CuBeGaSe3 (No. 8) was studied in r2SCAN+rVV10, where its heat of formation equals -0.66 eV/atom.
Experiment gives ScCu2In (Fm-3m) a volume of 16.09 Å³/atom (diffraction). Within r2SCAN+rVV10, L21 ScCu2In is found to have a mean atomic volume of 15.9 Å3/atom.